Formula, Symmetry, System, Method, Remark, Result, measured
trigonal PdFe₂Mn₃, P3m1, at the lattice parameters of Mn₃Fe₂Ni, PET-OMat-S (machine-learned potential), -, G_Hill 113.7 GPa; Hill-averaged Young's modulus 289.3 GPa; elastic constant C11 441.2 GPa; elastic constant C12 158.1 GPa; elastic constant C13 77.27 GPa; elastic constant C33 412.2 GPa, -
orthorhombic Bi₂PtCs₂, Cmcm, at the lattice parameters of Cs₂PtSb₂, r2SCAN, -, G_Hill 7.13 GPa; Hill-averaged Young's modulus 18.91 GPa; Poisson's ratio (Voigt–Reuss–Hill average) 0.327; v_L (polycrystal) 1.955 km/s; v_t (polycrystal) 0.991 km/s, -
trigonal Zn₂Cd₃MgSe₆, P3m1, -, PET-OMAD-S+D3(BJ) (machine-learned potential), -, G_Hill 15.14 GPa; Hill-averaged Young's modulus 41.75 GPa; elastic constant C11 76.10 GPa; elastic constant C12 47.64 GPa; elastic constant C13 43.62 GPa; elastic constant C33 97.23 GPa, -
hexagonal MnMoGe, P6̄2m, -, PET-OMat-S (machine-learned potential), doubtful: it relaxed to a cell whose proportions differ from the given one's by over 8%, G_Hill 55.55 GPa; Hill-averaged Young's modulus 140.0 GPa; elastic constant C11 163.3 GPa; elastic constant C12 21.47 GPa; elastic constant C13 119.8 GPa; elastic constant C33 199.5 GPa, -
Fr2AgCl6, Fm-3m, -, PET-MAD-S 1.6 (machine-learned potential), -, G_Hill 7.50 GPa; Hill-averaged Young's modulus 20.52 GPa; elastic constant C11 31.83 GPa; elastic constant C12 23.06 GPa; elastic constant C44 10.74 GPa; Poisson's ratio (Voigt–Reuss–Hill average) 0.368, -
monoclinic AuAgNi₈, P2/m, -, SevenNet-0 (machine-learned potential), -, G_Hill 47.25 GPa; Hill-averaged Young's modulus 128.3 GPa; Poisson's ratio (Voigt–Reuss–Hill average) 0.357; v_L (polycrystal) 4.533 km/s; v_t (polycrystal) 2.135 km/s; Debye temperature Θ_D from the average sound velocity 309.0 K, -
monoclinic FeZrYGe₂, C2/m, -, MACE-MPA-0 (machine-learned potential), -, G_Hill 63.21 GPa; Hill-averaged Young's modulus 158.1 GPa; Poisson's ratio (Voigt–Reuss–Hill average) 0.251; v_L (polycrystal) 5.268 km/s; v_t (polycrystal) 3.039 km/s; Debye temperature Θ_D from the average sound velocity 379.8 K, -
TiNbCo4, F-43m, -, MACE-MPA-0 (machine-learned potential), -, G_Hill 67.00 GPa; Hill-averaged Young's modulus 181.1 GPa; elastic constant C11 278.5 GPa; elastic constant C12 165.1 GPa; elastic constant C44 74.90 GPa; Poisson's ratio (Voigt–Reuss–Hill average) 0.351, -
orthorhombic Co₃Cr, Pmmn, -, MACE-MPA-0 (machine-learned potential), -, G_Hill 114.4 GPa; Hill-averaged Young's modulus 292.9 GPa; Poisson's ratio (Voigt–Reuss–Hill average) 0.280; v_L (polycrystal) 6.481 km/s; v_t (polycrystal) 3.583 km/s; Debye temperature Θ_D from the average sound velocity 540.0 K, -
rhombohedral Cd₄HgSSe₄, R3m, -, Stillinger-Weber (force field), -, G_Hill 29.89 GPa; Hill-averaged Young's modulus 75.85 GPa; elastic constant C11 97.53 GPa; elastic constant C12 34.63 GPa; elastic constant C13 31.61 GPa; elastic constant C33 100.9 GPa, -
tetragonal ordered Ta₀.₂Nb₀.₈Mo, P4/mmm, -, PET-OMat-S (machine-learned potential), -, G_Hill 56.50 GPa; Hill-averaged Young's modulus 155.8 GPa; elastic constant C11 338.3 GPa; elastic constant C12 150.8 GPa; elastic constant C13 150.9 GPa; elastic constant C33 339.3 GPa, -
monoclinic Nb₂HfSi₃Ge₃, C2, -, SevenNet-l3i5 (machine-learned potential), -, G_Hill 80.85 GPa; Hill-averaged Young's modulus 201.4 GPa; Poisson's ratio (Voigt–Reuss–Hill average) 0.246; v_L (polycrystal) 5.583 km/s; v_t (polycrystal) 3.241 km/s; Debye temperature Θ_D from the average sound velocity 425.1 K, -
monoclinic Al₂HfF₈, C2/m, at the lattice parameters of HfGa₂F₈, r2SCAN, -, G_Hill 30.30 GPa; Hill-averaged Young's modulus 74.08 GPa; Poisson's ratio (Voigt–Reuss–Hill average) 0.223; v_L (polycrystal) 4.502 km/s; v_t (polycrystal) 2.689 km/s, -
rhombohedral barium stannate (BaSnO₃), R3̄m, -, SevenNet-0 (machine-learned potential), -, G_Hill 34.45 GPa; Hill-averaged Young's modulus 91.86 GPa; elastic constant C11 150.5 GPa; elastic constant C12 57.42 GPa; elastic constant C13 51.16 GPa; elastic constant C33 211.6 GPa, "BaSnO3 (Pm-3m): Young's modulus = 244 GPa (powder, ultrasonic pulse-echo); BaSnO3 (cubic, Pm-3m): shear modulus = 99.9 GPa (ceramic)"
orthorhombic Ni₅Mo₃, Pmm2, -, PET-OMat-S (machine-learned potential), -, G_Hill 66.24 GPa; Hill-averaged Young's modulus 180.2 GPa; Poisson's ratio (Voigt–Reuss–Hill average) 0.360; v_L (polycrystal) 5.638 km/s; v_t (polycrystal) 2.634 km/s; Debye temperature Θ_D from the average sound velocity 379.1 K, -
trigonal Zn₃Mg₃Se₂Te₄, P3m1, -, MACE-MPA-0 (machine-learned potential), -, G_Hill 17.28 GPa; Hill-averaged Young's modulus 45.75 GPa; elastic constant C11 69.61 GPa; elastic constant C12 34.76 GPa; elastic constant C13 27.19 GPa; elastic constant C33 72.89 GPa, -
Rb3CoH6, Fm-3m, -, PBEsol, -, G_Hill 15.93 GPa; Hill-averaged Young's modulus 39.67 GPa; elastic constant C11 52.39 GPa; elastic constant C12 12.70 GPa; elastic constant C44 13.75 GPa, -
hexagonal PbSiTeO₆, P6̄c2, -, MACE-MPA-0 (machine-learned potential), -, G_Hill 47.52 GPa; Hill-averaged Young's modulus 123.6 GPa; elastic constant C11 235.9 GPa; elastic constant C12 102.7 GPa; elastic constant C13 43.89 GPa; elastic constant C33 134.8 GPa, -
YSc2AlN4, Cm, -, PET-OMat-S (machine-learned potential), -, G_Hill 113.4 GPa; Hill-averaged Young's modulus 277.5 GPa; Poisson's ratio (Voigt–Reuss–Hill average) 0.224; v_L (polycrystal) 8.294 km/s; v_t (polycrystal) 4.949 km/s; Debye temperature Θ_D from the average sound velocity 717.6 K, -
In3PAsSb, P3m1, -, PBEsol, -, G_Hill 23.93 GPa; Hill-averaged Young's modulus 62.34 GPa; elastic constant C11 87.79 GPa; elastic constant C12 37.49 GPa; elastic constant C13 30.78 GPa; elastic constant C33 99.78 GPa, -
orthorhombic SnAl₅Pd₃Ru₃, Cmm2, -, PET-OMAD-S (machine-learned potential), -, G_Hill 81.46 GPa; Hill-averaged Young's modulus 211.8 GPa; Poisson's ratio (Voigt–Reuss–Hill average) 0.300; v_L (polycrystal) 5.755 km/s; v_t (polycrystal) 3.076 km/s; Debye temperature Θ_D from the average sound velocity 423.6 K, -
tetragonal RuCaBa₂S₆, I4/m, -, MACE-MPA-0 (machine-learned potential), -, G_Hill 20.91 GPa; Hill-averaged Young's modulus 55.91 GPa; elastic constant C11 99.73 GPa; elastic constant C12 57.89 GPa; elastic constant C13 28.45 GPa; elastic constant C33 91.20 GPa, -
hexagonal AlInMo₄C₂, P6̄m2, -, PET-OMat-S (machine-learned potential), -, G_Hill 92.08 GPa; Hill-averaged Young's modulus 235.4 GPa; elastic constant C11 287.5 GPa; elastic constant C12 102.9 GPa; elastic constant C13 128.4 GPa; elastic constant C33 299.6 GPa, -
ZnSnO3, R32, -, rigid-ion Morse (force field), -, G_Hill 75.61 GPa; Hill-averaged Young's modulus 196.0 GPa; elastic constant C11 268.7 GPa; elastic constant C12 112.7 GPa; elastic constant C13 97.62 GPa; elastic constant C33 285.7 GPa, -